## AgGa₂AsTe₂ (I4̄m2)
HSE06 results
V/N: 28 A^3/atom

## CdZn4Te5 (R3m)
PBEsol+D3 results
V/N: 29 A^3/atom

## MgAl2O4 (R3m)
GAM results
V/N: 10 A^3/atom
experiment: MgAl2O4 (Fd-3m): volume 9.42 Å³/atom (diffraction)

## SrCa2Zn2 (Cmmm)
MACE-MPA-0 (machine-learned potential) results
V/N: 32 A^3/atom

## InNbO₄ (Pnc2)
PBEsol results
V/N: 12 A^3/atom
experiment: InNbO4 (P2/c): volume 11.96 Å³/atom (diffraction)

## Na3Au2Br (P4/mmm)
r2SCAN results
V/N: 22 A^3/atom

## alpha-PbO2-type TiO₂, (001)-plane biaxial strain: -1.5%
r2SCAN results
V/N: 10 A^3/atom
experiment: unstrained TiO2 (P42/mnm): volume 10.40 Å³/atom (diffraction)

## L10 NiPt (P4/mmm)
HSE06 results
V/N: 14 A^3/atom

## RhSi₂ (I4/mcm)
LDA results
V/N: 14 A^3/atom

## MnP-type NiSi (Pnma), +1% biaxial strain in the (100) plane
LDA results
V/N: 12 A^3/atom
experiment: unstrained NiSi (Pnma): volume 12.10 Å³/atom (diffraction)

## Zn₆SeS₅ (P31m)
r2SCAN+D3(BJ) results
V/N: 20 A^3/atom

## LuNi₂Si₂ (I4/mmm), +2% uniaxial strain parallel to [100]
r2SCAN results
V/N: 14 A^3/atom

## VPtAl₂ (P4/mmm)
r2SCAN+SOC results
V/N: 14 A^3/atom

## TaW3B4 (Pmm2)
GAM results
V/N: 10 A^3/atom

## KRb₃SeSO₆ (P3m1)
PBEsol results
V/N: 20 A^3/atom

## ZnAlPSe (R3m)
r2SCAN results
V/N: 21 A^3/atom

## CuS (F4̄3m)
rev-vdW-DF2 results
V/N: 17 A^3/atom
experiment: CuS (P63/mmc): volume 17.01 Å³/atom (diffraction)

## Rb2Ag2TiSe4 (C222)
r2SCAN+rVV10 results
V/N: 28 A^3/atom

## BaPdCuGa (R3m), +1.5% biaxial strain in the (0001) plane
r2SCAN+SOC results
V/N: 24 A^3/atom

## AgInSe₂ (C2/m)
PBEsol results
V/N: 27 A^3/atom
experiment: AgInSe2 (I-42d): volume 27.27 Å³/atom (diffraction)

## LiMgTeI (R3m)
PBEsol results
V/N: 33 A^3/atom

## PdNiIn₂ (Fm3̄m)
BEEF-vdW results
V/N: 17 A^3/atom

## HfRu₂B₂ (I4/mmm), pressure: 4 GPa
PET-MAD-S 1.6 (machine-learned potential) results
V/N: 12 A^3/atom

## ordered InAs₀.₅P₀.₂₅Sb₀.₂₅ (I4̄)
PET-OMAD-S+D3(BJ) (machine-learned potential) results
V/N: 28 A^3/atom

## CsLi₂N (P1)
r2SCAN results
V/N: 21 A^3/atom

## ZrP₂O₆F₂ (P3̄m1), (0001)-plane biaxial strain: +1%
SevenNet-0+D3(BJ) (machine-learned potential) results
V/N: 14 A^3/atom

## AgAl₄ (R3̄m)
SevenNet-l3i5 (machine-learned potential) results
V/N: 17 A^3/atom

## NaGeP (P6₃mc)
WC results
V/N: 22 A^3/atom

## HfCuGa₅ (P4/mmm)
vdW-DF3-opt1 results
V/N: 16 A^3/atom

## Ga₂S₂Se (Cc)
Hartree-Fock results
V/N: 26 A^3/atom

## AgIn (P4/nmm)
AM05 results
V/N: 20 A^3/atom

## K₂PtBr₄ (P4/mmm)
PET-MAD-S 1.6 (machine-learned potential) results
V/N: 34 A^3/atom